{"formula": "YFBr2", "case": "neutral F vacancy in a sheet, 36-atom cell", "xc": "AM05", "net spin magnetization integrated over the cell [μ_B]": 1, "maximum local spin moment [μ_B]": 0.422}
{"formula": "Ca₂PtPd₃Si₄", "sg": "P4̄m2, No. 115", "case": "Pt_Pd× (5-fold site), 40-atom cell", "xc": "r2SCAN", "N(E) within ~0.4 eV of E_F [states/eV per atom]": 0.431}
{"formula": "Ca₃Ag₂Al₇", "sg": "R3̄m, No. 166", "xc": "PBEsol", "volume per atom [Å³/atom]": 20, "measured": "volume = 20.31 Å³/atom (diffraction)"}
{"formula": "Sc₂TiB₆", "sg": "P3̄1m, No. 162", "case": "Hf_Sc, 1 in 12", "xc": "PBEsol", "N(E) within ~0.4 eV of E_F [states/eV per atom]": 0.254}
{"formula": "Ti₅CuSb₂", "sg": "I4/mcm, No. 140", "xc": "AM05", "N(E) within ~0.4 eV of E_F [states/eV per atom]": 1.183}
{"formula": "Rb₂KV₃Cl₁₈", "sg": "Imm2, No. 44", "xc": "WC", "remark": "doubtful: it includes the strain energy of another functional's geometry", "formation enthalpy [eV atom⁻¹]": -1.5}
{"formula": "MgHf₄InN₂", "sg": "P6̄m2, No. 187", "case": "Hf_In×, 32-atom cell, from the pure elements", "xc": "SevenNet-l3i5 (machine-learned potential)", "defect formation enthalpy ΔH_f [eV]": 0.7}
{"formula": "CdHgZn2Te4", "sg": "Pm", "xc": "PBEsol", "volume per atom [Å³/atom]": 31}
{"formula": "GaAl₄PAs₄", "sg": "P1, No. 1", "case": "Si_As (site 4 of 4), 1 in 12", "xc": "HSE06", "theoretical widest gap in the density of states around E_F [eV]": 1.762, "theoretical energy of the lowest unoccupied state relative to the highest occupied state [eV]": 0.000}
{"formula": "YCu6Ge2", "sg": "P4/mmm", "xc": "r2SCAN", "a-axis length [Å]": 4.027, "c-axis length [Å]": 8.007}
{"formula": "ScZrSnC (112̄0)", "sg": "P6̄m2, No. 187", "case": "6.7 Å film", "xc": "LDA", "N(E) within ~0.2 eV of E_F [states/eV per atom]": 0.631}
{"formula": "Cs₂TlRuF₆ (110)", "sg": "Fm3̄m, No. 225", "case": "9.8 Å film", "xc": "PET-OMat-S (machine-learned potential)", "surface energy σ [J m⁻²]": 0.2}
{"formula": "Ga₅Al₃P₅As₃", "sg": "Pm, No. 6", "case": "Ga_As× (site 1 of 3), 32-atom cell", "xc": "CAM-B3LYP", "remark": "doubtful: the moment doesn't fit the electron count, so bands are partly filled on this k-mesh", "theoretical widest gap in the density of states around E_F [eV]": 0.265, "theoretical energy of the lowest unoccupied state relative to the highest occupied state [eV]": 0.000, "net spin magnetization integrated over the cell [μ_B]": 1, "maximum local spin moment [μ_B]": 0.146}
{"formula": "Y2Ni2O5", "sg": "P42/m", "xc": "HSE06", "volume per atom [Å³/atom]": 11}
{"formula": "Ba₂NiN₂", "sg": "I4/mmm, No. 139", "xc": "BEEF-vdW", "total magnetic moment per atom [μB per atom]": 0.4}
{"formula": "ordered Hf₀.₅Ti₀.₅Ag₅", "sg": "I4/mmm, No. 139", "xc": "SevenNet-0 (machine-learned potential)", "Voigt–Reuss–Hill shear modulus [GPa]": 16.52, "Hill Young's modulus E_H [GPa]": 46.79, "highest phonon frequency at q = 0 for the cell used in the calculation [1/cm]": 190.1, "mixing energy relative to HfAg₅ and TiAg₅ in the P4/mmm structure [meV per atom]": -4.957, "ν_VRH": 0.416, "polycrystalline longitudinal elastic wave velocity v_l [km s⁻¹]": 3.408}
{"formula": "ordered Nb₃Al₀.₅Ga₀.₅", "sg": "Pm3̄, No. 200", "xc": "PET-OMat-S (machine-learned potential)", "volume per atom [Å³/atom]": 18}
{"formula": "Ni10SnSiSe4", "sg": "Cmmm", "xc": "r2SCAN+rVV10", "average distance between Si and its 12 nearest neighbours [Å]": 2.500}
{"formula": "Ti₅Sb", "sg": "Cmmm, No. 65", "xc": "r2SCAN+SOC", "remark": "doubtful: it includes the strain energy of another functional's geometry", "formation enthalpy [eV atom⁻¹]": -0.3}
{"formula": "YRuRh2C", "sg": "P4/mmm", "xc": "r2SCAN", "a-axis length [Å]": 4.161, "c-axis length [Å]": 4.113}
{"formula": "Ca₅Mg₄Y", "sg": "P4/mmm, No. 123", "xc": "LDA", "N(E) within ~0.2 eV of E_F [states/eV per atom]": 1.184}
{"formula": "Ag₃Cu₇", "sg": "P4/mmm, No. 123", "xc": "vdW-DF2", "theoretical electronic band gap [eV]": 0.0}
{"formula": "Sc4AuGa3", "sg": "P4/mmm", "xc": "PBEsol", "frequency of the lowest Γ-point optical mode (negative values denote imaginary frequencies) [1/cm]": 60.19}
{"formula": "Sc₂AsS", "sg": "R3̄m, No. 166", "xc": "SevenNet-0 (machine-learned potential)", "volume per atom [Å³/atom]": 19}